* CeN (Fm-3m): BEEF-vdW unit cell dimension a 5.116 Å; vs experiment: a = 5.02 Å (NaCl type)
* rock salt holmium(III) nitride: revPBE+D3 unit cell dimension a 4.834 Å; vs experiment: a = 4.874 Å (NaCl type)
* tetrachlorotitanium (#14): PBE0 unit cell dimension a 10.923 Å, unit-cell edge length b 7.115 Å, c lattice constant 10.912 Å, angle β between lattice vectors a and c 103.58 degrees
* wurtzite cadmium(II) selenide (#186): revTPSS unit cell dimension a 4.351 Å, c lattice constant 7.070 Å; vs experiment: a = 4.309, c = 7.034 Å (hexagonal)
* bismuth oxyselenide (#139): HSE unit cell dimension a 3.876 Å, c lattice constant 12.243 Å; vs experiment: a = 3.89 Å (body-centred tetragonal layered, X-ray diffraction)
* CdI2-type magnesium diiodide: GGA-PBEsol unit cell dimension a 4.129 Å, c lattice constant 7.026 Å; vs experiment: a = 4.14 Å (CdI2 type)
* Heusler LiPd$_2$Ge: r2SCAN+D3 unit cell dimension a 5.983 Å; vs experiment: a = 6.01 Å (Heusler (L2_1A type), X-ray diffraction)
* BaSm2ZnO5 (Pnma): PBE0 unit cell dimension a 12.548 Å, unit-cell edge length b 5.798 Å, c lattice constant 7.216 Å; vs experiment: a = 12.588, b = 5.812, c = 7.204 Å (powder X-ray Rietveld refinement, on the paper's own axes)
* full-Heusler Co$_2$FeGa: optB86b-vdW unit cell dimension a 5.676 Å; vs experiment: a = 5.737 Å (L2_1)
* ytterbium (#225): r2SCANh unit cell dimension a 5.328 Å; vs experiment: a = 5.46 Å (fcc, 298 K)
* fluorite-type praseodymium dihydride: GGA-PBEsol unit cell dimension a 5.500 Å; vs experiment: a = 5.517 Å (fcc)
* C15 SmRh$_2$: r2SCAN+rVV10 unit cell dimension a 7.523 Å; vs experiment: a = 7.539 Å (MgCu2 type)
* La2ZrS5 (Pnma): optB88-vdW unit cell dimension a 11.521 Å, unit-cell edge length b 8.248 Å, c lattice constant 7.423 Å; vs experiment: a = 11.478, b = 8.201, c = 7.38 Å (100 K, diffraction, on the paper's own axes)
* rock-salt CaSe (Fm-3m): PBE+D3 unit cell dimension a 5.870 Å; vs experiment: a = 5.91 Å (host lattice for dilute Eu2+ doping)
* K3YF6 (P21/c): HSEsol unit cell dimension a 6.259 Å, unit-cell edge length b 6.514 Å, c lattice constant 10.795 Å, angle β between lattice vectors a and c 124.24 degrees; vs experiment: a = 6.338, b = 6.543 Å (single crystal, single-crystal X-ray diffraction, on the paper's own axes)
* EuMnO3 (Pnma): r2SCANh unit cell dimension a 5.480 Å, unit-cell edge length b 7.639 Å, c lattice constant 5.377 Å; vs experiment: a = 5.866, b = 7.448, c = 5.34 Å (diffraction, on the paper's own axes)
* cubic Laves phase ZrV$_2$: vdW-DF3-opt2 unit cell dimension a 7.290 Å; vs experiment: a = 7.439 Å (C15)
* dicerium trioxide (#164): rVV10 unit cell dimension a 3.867 Å, c lattice constant 6.089 Å; vs experiment: a = 3.89, c = 6.07 Å (D5_2 type)
* YLF (lithium yttrium tetrafluoride): GGA-PBEsol unit cell dimension a 5.162 Å, c lattice constant 10.668 Å; vs experiment: a = 5.155 Å (scheelite, single crystal)
* dirubidium carbonate (#14): GGA-PBE unit cell dimension a 5.968 Å, c lattice constant 7.702 Å, angle β between lattice vectors a and c 95.41 degrees
* K$_2$ZnSn$_2$Se$_6$ (#130): GGA-PBEsol unit cell dimension a 8.157 Å, c lattice constant 19.461 Å; vs experiment: a = 8.151, c = 19.57 Å (293 K, diffraction)
* Cs$_5$P$_5$Se$_{12}$ (#81): LAK unit cell dimension a 14.256 Å, c lattice constant 7.631 Å; vs experiment: a = 13.968, c = 7.546 Å (292 K, diffraction)
* L21 Pd$_2$ZrIn: r²SCAN unit cell dimension a 6.589 Å; vs experiment: a = 6.569 Å (polycrystal, 295 K, powder X-ray diffraction)
* beryllium aluminium silicate (#192): revPBE+D3 unit cell dimension a 9.276 Å, c lattice constant 9.238 Å; vs experiment: a = 9.19 Å (beryl)
* Hf2Au (I4/mmm): LAK unit cell dimension a 3.267 Å, c lattice constant 11.848 Å; vs experiment: a = 3.231, c = 11.606 Å (X-ray powder diffraction)
* MnV2O4 (Fd-3m): r2SCANh unit cell dimension a 8.490 Å; vs experiment: a = 8.522 Å (cubic spinel, 298 K)
* alpha-potassium ytterbium double tungstate: r2SCAN+D4 unit cell dimension a 10.595 Å, unit-cell edge length b 10.239 Å, c lattice constant 7.472 Å, angle β between lattice vectors a and c 130.74 degrees
* rock salt lead monotelluride: GGA-PBEsol unit cell dimension a 6.444 Å; vs experiment: a = 6.45 Å (cubic NaCl type, 300 K)
* scheelite SrWO4 (I41/a): optB88-vdW unit cell dimension a 5.441 Å, c lattice constant 11.985 Å; vs experiment: a = 5.416, c = 11.95 Å (scheelite)
* scandium orthoaluminate perovskite (#62): SCAN unit cell dimension a 5.215 Å, unit-cell edge length b 7.191 Å, c lattice constant 4.919 Å; vs experiment: a = 5.232, b = 7.204, c = 4.937 Å (diffraction, on the paper's own axes)
* iridium disulphide (#62): r²SCAN unit cell dimension a 19.950 Å, c lattice constant 5.656 Å; vs experiment: a = 19.791, b = 3.567, c = 5.624 Å (diffraction, on the paper's own axes)
* RbSc(SeO$_3$)$_2$ (#186): r2SCAN+D4 unit cell dimension a 5.614 Å, c lattice constant 12.010 Å; vs experiment: a = 5.593, c = 12.233 Å (298 K, diffraction)